First-principles data

Calculations on TiNi2Zn (Fm-3m) with DFT-r2SCAN yield a mean atomic volume of 12.3 Å³ per atom.
With HSE06+D3, we obtain for NiInCl3 (Pm-3m) a calculated electronic band gap of 2.14 eV.
With DFT-r2SCAN, we obtain for Ge₄Pt₄Sc₃ (Immm, orthorhombic) a formation enthalpy of -0.97 eV per atom.
With DFT-r2SCAN, we obtain for ThMoB4 (Cmmm) a formation enthalpy of -0.60 eV per atom.
With DFT-r2SCAN, we obtain for Na2MnTeO6 (P21/c) a crystal density of 5.21 g/cc, an energy relative to the most stable decomposition products of 124 meV/atom and an E_coh of 4.10 eV per atom.
Calculations on Lu₂Se₃ (P2₁/m, monoclinic) with DFT-PBEsol yield a total magnetic moment per atom of 0.00 μB per atom.
Calculations on As₇Ga₂La₆ (R3̄, rhombohedral) (spin-paired calculation) with DFT-r2SCAN yield a formation enthalpy of -1.50 eV per atom.
With PBEsol, at 300 K with vibrations, we obtain for CsF₃Pb (R3c, rhombohedral) a mean atomic volume at T = 300 K from the PBEsol functional with lattice vibrations of 22.49 Å³ per atom. Experiment gives it a volume of 21.84 Å³/atom (diffraction).